| Formula | Space group | Case | expt. | Theory | Remark | Result |
|---|---|---|---|---|---|---|
| Ge3Hf3N8 | P-6 | -3% biaxial strain in the (0001) plane | - | PET-OMat-S+D3(BJ) (machine-learned potential) | - | average volume per atom 14 A^3/atom |
| beta-Sn3N4 | P63/m | under biaxial strain of -3% in the (0001) plane, other dimensions fixed | - | r²SCAN | - | mean nearest-neighbor separation 1.999 Å; minimum first-shell distance around N 1.990 Å; longest N–neighbour distance in the first coordination sphere 2.037 Å |
| AgAlO2 | Pna21 | -1.2% biaxial strain in the (010) plane | - | GGA-PBEsol | doubtful | orientationally averaged electronic relative permittivity ε_r,∞ 4.470; zero-frequency electronic refractive index (directional average) 2.114 |
| Mg3HgS3Se | P3m1 | - | - | PBE0@PBE | - | theoretical E_g^dir 2.907 eV |
| cubic perovskite CaCsBr3 | Pm-3m | - | - | GGA-PBE | - | average volume per atom 38 A^3/atom |
| MnZnTe2 | Pmmm | +2.25% equibiaxial strain in (010) | - | LDA | - | electronic density of states near the Fermi level (within about 0.4 eV) 0.409 states/eV per atom; largest atomic spin magnetic moment 3.748 μ_B; strain-induced change in total energy 7.529 meV/atom; mean in-plane stress σ_∥ (positive = tensile) 2.430 GPa |
| CdCsBr3 | Pm-3m | same cell size and shape as CsPbBr3 | - | GLLB-SC | doubtful | hole eff. mass (directional harmonic avg.) 1.904 mₑ |
| Nb4Ta3ZrN8 | P3m1 | P = 12 GPa | - | r²SCAN | - | average volume per atom 10 A^3/atom |
| GeBi4Te7 | P-3m1 | -1.5% uniaxial strain along [0001] | unstrained GeBi4Te7 (P-3m1): a = 4.348, c = 23.92 Å; unstrained GeBi4Te7 (hexagonal, P-3m1): density = 7.61 g/cm³ | rev-vdW-DF2 | - | unit-cell edge length a 4.403 Å; unit-cell parameter c 23.69 Å; mass density 7.523 g/cm³; mean nearest-neighbor separation 3.077 Å; minimum first-shell distance around Ge 3.019 Å; longest Ge–neighbour distance in the first coordination sphere 3.019 Å |
| SnZnSSe | - | sheet, -1% uniaxial strain in its plane, at right angles to a shortest lattice vector | - | GGA-PBEsol | doubtful | ionization potential (IP) 4.9 eV |
| Ba2OCl2 | Cmmm | - | - | LDA | - | formation energy per atom -2.8 eV/atom |
| Au4NF | P-43m | - | - | PET-MAD-S 1.6 (machine-learned potential) | - | formation energy per atom 0.4 eV/atom |
| NaSb | P63/mmc | B4-type starting model | - | GGA-PBE | doubtful | Fermi velocity averaged over the Fermi surface 3.324 10⁵ m/s |
| PbCdSeTe | Pmm2 | - | - | PET-OMat-S (machine-learned potential) | - | average volume per atom 38 A^3/atom |
| Pd2CoFe | Cmmm | - | - | GGA-PBEsol | - | magnetization M 1.4 Bohr magnetons per atom |
| InYN2 | P-3m1 | P = 8 GPa | - | GGA-PBEsol | - | average volume per atom 13 A^3/atom |
| In2TeSe | R3m | - | - | r2SCAN+rVV10 | doubtful: it includes the strain energy of another functional's geometry | formation energy per atom -0.5 eV/atom |
| YGaAl2O6 | R32 | - | - | AM05 | - | electron effective mass 0.36 mₑ |
| Ti2Rh5Ni2Al5 | P4mm | - | - | SevenNet-l3i5 (machine-learned potential) | - | K_0 191 GPa |
| NbTiO4 | Cmmm | - | - | LAK | doubtful: it includes the strain energy of another functional's geometry | total-energy difference E − E_I41/a -103.7 meV/atom |
| Ti2NbTa3C6 | C2 | P = 10 GPa | - | GGA-PBE | - | electronic density of states near the Fermi level (within about 0.4 eV) 0.304 states/eV per atom |
| TiSSe | - | sheet | - | WC | - | electronic density of states near the Fermi level (within about 0.2 eV) 0.238 states/eV per atom |
| cubic TiPbO3 | - | initial space group: Pm-3m | TiPbO3 (distorted CaTiO3 type, P4mm): formation enthalpy = -286.5 kcal/mol (298 K) | GGA-PBE | - | formation energy per atom -2.3 eV/atom |
| AlMg | R-3m | same cell size and shape as InAl | - | WC | - | electronic density of states near the Fermi level (within about 0.2 eV) 0.425 states/eV per atom; Fermi velocity averaged over the Fermi surface 11.72 10⁵ m/s |